Formula  Space group  Case  Functional  Remark  Result  measured
tantalum arsenide(100) surface  I4_1md  6.9 Å film  LAK  -  ionization potential 4.84 eV  -
α-PbO2-type stannic oxide(001) surface  -  5.3 Å film  HSE06@PBE  -  ionization potential 8.64 eV  SnO2 (P42/mnm): ionisation energy 8.6 eV
CaZrS3  R32  -  PET-MAD-S 1.6+D3(BJ) (machine-learned potential)  -  K_0 72 GPa  -
α-AgF2  Pbca  sheet, 1 layer  PBE+D3(BJ)  -  vacuum work function 7.09 eV  -
hafnium dioxide  -  (001) film, about 8 Å thick, with Si for the outermost Hf  HSE06@PBE  -  computed VBM–CBM gap 5.31 eV  -
NaTaN2(11-20) surface  R-3m  4.7 Å film  PBEsol  -  electron affinity 3.21 eV  -
fluorite-type nickel disilicide  -  -  LDA  -  electronic density of states near the Fermi level (within about 0.2 eV) 0.305 states/eV per atom; mean magnitude of the group velocity on the Fermi surface 6.940 10⁵ m/s  -
ZnPb  Pm-3m  -  r2SCAN  doubtful  electronic density of states near the Fermi level (within about 0.4 eV) 0.452 states/eV per atom  -
Sc2BiAlO6  R-3  -  PBE  -  atomic volume 12.7 Å³ per atom  -
InGaAl2O6  R3  -  r2SCAN  doubtful  harmonic mean of the directional hole effective masses 1.681 mₑ  -
SnGeSi  P3m1  -  PBEsol+D3(BJ)  -  electronic density of states near the Fermi level (within about 0.4 eV) 0.075 states/eV per atom  -
InGa3As2Sb2  Fmm2  -  PET-MAD-S 1.6 (machine-learned potential)  -  E_form -0.30 eV/atom  -
wurtzite aluminum antimonide  -  -  PBEsol  -  atomic volume 29.3 Å³ per atom  AlSb (F-43m): volume 28.86 Å³/atom (diffraction)
FeCo2Ni(100) surface  I-4m2  3.5 Å film  PBEsol  -  surface formation energy 2.80 J/m^2  -
GaAl2P2Sb  P3m1  neutral missing gallium atom, 24-atom cell, from the pure elements  MACE-MPA-0 (machine-learned potential)  -  ΔE_f 2.87 eV  -
Ti6CN5  Cmmm  -  PBE  -  electronic density of states near the Fermi level (within about 0.4 eV) 0.391 states/eV per atom  -
Hf3Ge2  P4/mbm  -  PBE  -  electronic density of states near the Fermi level (within about 0.4 eV) 0.629 states/eV per atom  -
strontium chloride(100) surface  Pnnm  16.5 Å film  r2SCAN  -  electron affinity 2.11 eV  -
Rb3Bi  -  (0001) film, about 12 Å thick, with K for the outermost Rb  HSE03  -  ionization potential 2.59 eV  -
Al3InPAs3  Pm  gallium at the aluminum position (next to 4 As), 1 in 12  PBEsol  -  cell parameter a 6.645 Å; cell parameter along the b axis 4.029 Å; c-axis lattice parameter 6.985 Å; ⟨d_NN⟩ (dopant site, 4-fold coordination) 2.440 Å; volume change per atom -0.029 %  -
WMo3S4Se4  P3m1  neutral antisite selenium on the sulfur sublattice (site 2 of 4), 36-atom cell  optB88-vdW  -  computed maximum gap around the Fermi energy 0.463 eV; computed ε(lowest unoccupied) − ε(highest occupied) 0.463 eV  -
monoclinic lithium carbonate  -  -  PET-OMAD-S (machine-learned potential)  -  atomic volume 9.7 Å³ per atom  volume 9.74 Å³/atom (diffraction)
TaNbO3  Cm  -  PBEsol  -  electronic density of states near the Fermi level (within about 0.4 eV) 0.230 states/eV per atom  -
rock-salt zirconium mononitride(001) surface  -  9.1 Å film  r2SCAN+SOC  -  surface formation energy 1.62 J/m^2  -